Computed values

TiSnF8, 2D form, +1% biaxial strain in its plane by HSEsol → calculated smallest direct gap 6.030 eV
tetragonal indium(II) telluride by revPBE → calculated smallest direct gap 0.274 eV [expt.: band gap = 0.4 eV (tetragonal TlSe-type, 77 K, scanning tunnelling spectroscopy)]
AlBAs2 in R3m, +3.6% uniaxial strain along [1-100] by HSE06@PBE → calculated smallest direct gap 0.839 eV
hexagonal diamond elemental silicon in P63/mmc, -1% biaxial strain in the (10-10) plane by GW (G0W0@LDA) → calculated smallest direct gap 1.438 eV [expt.: unstrained Si (phase not stated): smallest direct gap = 3.4 eV (4.2 K, at Γ point)]
monoclinic yttrium orthoniobate in P2/c by PBE0@PBE → calculated smallest direct gap 6.490 eV [expt.: YNbO4 (C2/c): optical gap = 4.4 eV (luminescence excitation spectrum)]
In2GaAlSb4 in Pmm2, +2% uniaxial strain along [010] by PBE0@PBE → calculated smallest direct gap 1.431 eV
rutile titanium(IV) oxide by GW (G0W0@PBE) → calculated smallest direct gap 3.183 eV [expt.: smallest direct gap = 3.2 eV (rutile)]
GaAlAsP in I212121 by hybrid DFT (HSE06) → calculated smallest direct gap 2.237 eV
rhombohedral Ag2ClBr in R-3m, -3% biaxial strain in the (0001) plane by DFT (PBE) → calculated smallest direct gap 0.760 eV
corundum-type gallium sesquioxide, +4.5% shear strain between [0001] and [1-100] by HSE06@PBE → calculated smallest direct gap 4.563 eV [expt.: unstrained Ga2O3 (corundum, R-3c): smallest direct gap = 5.32 eV]
HP3-silicon(IV) sulfide, -3% uniaxial strain along [100] by HSEsol → calculated smallest direct gap 3.895 eV
zinc-blende indium monophosphide in F-43m by GW (G0W0@LDA) → calculated smallest direct gap 0.996 eV [expt.: band gap = 1.35 eV (sphalerite, at Γ)]
BaCdFeH6 in F-43m by DFT (PBEsol) → calculated smallest direct gap 1.479 eV
GeF2 in Pnma, +1.5% biaxial strain in the (001) plane, other dimensions held by PBE0@PBE → calculated smallest direct gap 6.331 eV
alpha-BeCl2 in Ibam, +4.5% uniaxial strain along [001], other dimensions held by PBE0@PBE → calculated smallest direct gap 8.700 eV
orthorhombic zirconium titanate in Cmmm by optB88-vdW → calculated smallest direct gap 2.155 eV [expt.: ZrTiO4 (alloy, Pbcn): band gap = 3.65 eV (diffuse reflectance at room temperature)]
HfSSe, 2D form, +0.75% biaxial strain in its plane by HSEsol → calculated smallest direct gap 2.339 eV
orthorhombic strontium titanium trioxide in Imma by DFT (PBEsol) → calculated smallest direct gap 1.915 eV [expt.: SrTiO3 (cubic perovskite): smallest direct gap = 3.75 eV (298 K, Gamma-Gamma)]
cubic Rb2TaNbO6 in Fm-3m, on the lattice of K2TaNbO6 by GW (G0W0@PBE) → calculated smallest direct gap 2.681 eV
orthorhombic diindium trioxide in Pnma by HSE06@PBE → calculated smallest direct gap 1.550 eV [expt.: In2O3 (Ia-3): band gap = 2.61 eV]
monoclinic Sc2GeSnO7 in Cm by HSEsol → calculated smallest direct gap 5.348 eV
tetragonal Pb2SSe in P4/mmm, +2% uniaxial strain along [001] by HSE06@PBE → calculated smallest direct gap 0.504 eV [expt.: unstrained PbS0.5Se0.5 (alloy, Fm-3m): band gap = 0.33 eV (300 K)]
monoclinic Zr3SiGe2O12 in P2 by hybrid DFT (HSE06) → calculated smallest direct gap 6.217 eV
rutile germanium(IV) oxide in P42/mnm, +1.5% uniaxial strain along [110] by GW (G0W0@LDA) → calculated smallest direct gap 3.043 eV [expt.: unstrained GeO2 (rutile, P42/mnm): band gap = 4.68 eV (10 K, optical absorption)]